Simulation summary

compound  symmetry  case  theory  result  expt.
NiAg  R-3m  with the lattice vectors of NiCu  PBE  magnetic moment 0.06 μB per atom  -
SbAlPAs  R3m  -  PET-OMat-S (machine-learned potential)  volume 28.4 Å³ per atom  -
TaSnSe₂S₂  -  ultrathin sheet  PBEsol  lattice constant a 3.581 Å; lattice constant b 6.620 Å; mean distance to the nearest neighbour 2.518 Å; height between the outermost atoms 3.008 Å  -
VTaCN  P3m1  -  PBEsol  density 10.81 g/cm³; mean distance to the nearest neighbour 2.130 Å; lattice constant a 2.886 Å; lattice constant c 5.489 Å; mean distance from the Ta site to its 6 nearest neighbours 2.210 Å  -
Cs₄PtNiH₄  P4/mmm  -  PBEsol  volume 24.4 Å³ per atom  -
Cs₂LiAsI₆  P4/mmm  (001) biaxial strain, ε = +3%  PBEsol  strain normal to the (001) plane -2.294 %  -
AgCu₄NiSn₂  Amm2  -  MACE-MPA-0 (machine-learned potential)  formation energy 0.02 eV per atom  -
SnSiGe2  P-4m2  +1.2% uniaxial strain along [001]  PET-MAD-S 1.6 (machine-learned potential)  lowest optical phonon at the zone centre (negative if imaginary) 48.79 cm⁻¹  -
Cs₂CuPBr₆  P4/mmm  -  PBEsol  density of states within about 0.2 eV of the Fermi level 0.166 states/eV per atom  -
gallium selenide  -  ultrathin sheet  LDA  calculated band gap 1.99 eV  -
MgSiO3  Cm  +1.5% biaxial strain in the (100) plane  PBEsol  volume 9.9 Å³ per atom  unstrained MgSiO3 (Pbca): volume 10.40 Å³/atom (diffraction)
InAl₂N₃  Cc  (010) biaxial strain, ε = -0.75%  PBEsol  volume 11.8 Å³ per atom  -
TaAsBr  R3m  under 1 GPa pressure  PBE+D3(BJ)  lattice constant a 3.164 Å; lattice constant c 42.01 Å; density 9.186 g/cm³; mean distance to the nearest neighbour 2.674 Å; mean distance from the Br site to its 3 nearest neighbours 2.653 Å  -
PbSi5N8  R-3m  -  HSE06@PBE  calculated band gap 2.22 eV  -
GeSi₇C₈  Pm  -  PBEsol  longitudinal speed of sound in a polycrystal 11.28 km/s; transverse speed of sound in a polycrystal 7.082 km/s; elastic Debye temperature 1060 K  -
WMo₃O₈  P-6m2  under uniaxial strain of +2% in the [1-100] direction  rev-vdW-DF2  lattice constant a 2.859 Å; lattice constant c 19.91 Å; density 7.163 g/cm³; mean distance to the nearest neighbour 2.038 Å; shortest distance from W to its first shell of neighbours 2.049 Å; longest distance from W to its first shell of neighbours 2.069 Å  -